Benchmark for Cs2AgAuCl6 (I4/mmm)

### Lattice constant c
| source | value | notes |
|---|---|---|
| PBEsol | 10.99 Å | calculated |
| r²SCAN | 11.18 Å | calculated |
| HSE06 | 11.44 Å | calculated |
| lab | 11.03 Å | K7_6 |

### Lattice constant a
| source | value | notes |
|---|---|---|
| r²SCAN | 7.282 Å | calculated |
| HSE06 | 7.463 Å | calculated |
| PBEsol | 7.195 Å | calculated |
| lab | 7.38 Å | tetragonal perovskite superlattice |
| lab | 7.39 Å | K7_6 |

### Volume
| source | value | notes |
|---|---|---|
| r²SCAN+D3(BJ)+SOC | 28.86 Å³/atom | calculated |
| MACE-MPA-0 (machine-learned potential) | 31.67 Å³/atom | calculated |
| PBE | 32.09 Å³/atom | calculated |
| PET-OMat-S (machine-learned potential) | 32.23 Å³/atom | calculated |
| HSE06 | 31.83 Å³/atom | calculated |
| LDA | 26.29 Å³/atom | calculated |
| optB86b-vdW | 28.85 Å³/atom | calculated |
| optB88-vdW | 27.91 Å³/atom | calculated |
| PBEsol | 28.43 Å³/atom | calculated |
| SevenNet-l3i5+D3(BJ) (machine-learned potential) | 29.53 Å³/atom | calculated |
| HSEsol | 29.16 Å³/atom | calculated |
| r²SCAN | 29.72 Å³/atom | calculated |
| r²SCAN+rVV10 | 28.45 Å³/atom | calculated |
| lab | 29.98 Å³/atom | diffraction |